Calculated properties

DFT-PBE run on NbAg3S4 [P-43m] finished: formation energy = -0.51 eV per atom
PBE+D3(BJ) run on Ta2W2S5Se3 [Cm] finished: volume = 19.0 Å³ per atom
MACE-MPA-0 (machine-learned potential) run on CuNi6Co [P4/mmm] finished: volume = 11.1 Å³ per atom
DFT-r2SCAN run on PdMnF4 [I4/mcm] finished: largest spin moment on one atom = 4.630 μB
DFT-PBEsol run on Nb2PdS3Se3, 2D sheet, +1.2% in-plane biaxial strain finished: computed band gap = 0.00 eV
DFT (LDA) run on AlPbLiP2 [Pmmm] finished: computed band gap = 0.00 eV
DFT (LDA) run on Pb2SSe, 2D sheet finished: mean in-plane Young's modulus of the sheet = 43.00 N/m
PET-OMAD-S (machine-learned potential) run on Cr3Si-type RhNb3, uniaxial strain ∥ [110]: +1.5% finished: volume = 16.8 Å³ per atom; vs experiment: unstrained RhNb3 (Pm-3n): volume = 16.73 Å³/atom (diffraction)